Simulation summary

Tl3SbS3 [R3m, no. 160] by r²SCAN+rVV10 → electron effective mass 0.70 m_e [experimental value: electron mass 0.12 m_e (10 K, from exciton line shapes in wavelength-modulated reflection)]
Pb2GaNbO6 [Amm2] by DFT (r2SCAN) → electron effective mass 1.69 m_e
TlFeO2 (thallium iron oxide) [I-42d, no. 122] by r²SCAN+rVV10 → electron effective mass 0.89 m_e
KFePdO4 (potassium iron palladium oxide) [P2/m, no. 10] by DFT (r2SCAN) → electron effective mass 3.33 m_e
CuZnSn3P5 (copper zinc tin phosphide) [P2_1, no. 4] by r²SCAN+rVV10 → electron effective mass 0.31 m_e
AuCs3CN2 [Pmmm, no. 47] by r²SCAN+rVV10 → electron effective mass 0.60 m_e
KSnP (potassium tin phosphide) [P6_3mc, no. 186] by r²SCAN+rVV10 → electron effective mass 0.37 m_e
Th2PON [I-4m2] by DFT (r2SCAN) → electron effective mass 0.49 m_e